Crystal, Space group, Case, Theory, Remark, Result, experimental value
GeSiW, I4mm, "neutral tungsten vacancy (VW), 27-atom cell, μi = μi(pure element)", DFT-LDA, doubtful: it includes the strain energy of another functional's geometry, formation energy 2.45 eV, -
β-germanium nitride, P63/m, "(0001) slab, 4.6 Å thin film", DFT (PBEsol), -, mean distance to the nearest neighbour 1.788 Å; distance between the film's outermost nuclei 3.851 Å; shortest distance between two atoms 1.730 Å, -
beta-tin nitride, P63/m, "(0001) slab, 5.2 Å thin film", DFT (PBEsol), -, ionization energy 5.68 eV, Sn3N4 (Fd-3m): ionisation energy 5.9 eV (film)
BGaSb2, R3m, -, r2SCAN meta-GGA, -, formation energy 0.22 eV/atom, -
ordered ZnTe0.5S0.5, P-4m2, -, DFT (PBE), -, density 4.909 g/cm³; mean distance to the nearest neighbour 2.470 Å; mean distance from Te to its 4 nearest neighbours 2.626 Å; mean distance from S to its 4 nearest neighbours 2.417 Å, -
B3InN4, P-43m, -, DFT (PBEsol), doubtful, hole mass (harmonic mean over directions) 1.039 m_e, -
GaIn2Sb3, P3m1, "neutral copper at an interstitial site (Cu_{i}), 24-atom cell, μi = μi(pure element)", DFT (PBE), doubtful: it includes the strain energy of another functional's geometry, formation energy 1.77 eV, -
As3Ga2In2N, Fmm2, -, DFT (PBEsol), -, volume 21.7 Å³/atom, -
yttria, P-421c, "(001) slab, 8.8 Å thin film", DFT (PBEsol), -, ionization energy 4.06 eV, -
molybdenum mononitride, P63/mmc, biaxially strained by -1% in the (0001) plane, DFT (PBE), -, density of states within about 0.4 eV of the Fermi level 0.438 states/eV per atom, -
BiSbSnTe4, R3m, "2D slab, 2 ML", rev-vdW-DF2, doubtful, ionization energy 5.03 eV, -
Al2AsGaInN3, Amm2, -, DFT (PBEsol), -, lattice constant a 3.368 Å; lattice constant b 7.053 Å; lattice constant c 9.704 Å; density 5.121 g/cm³; mean distance to the nearest neighbour 2.010 Å; mean distance from In to its 3 nearest neighbours 2.234 Å, -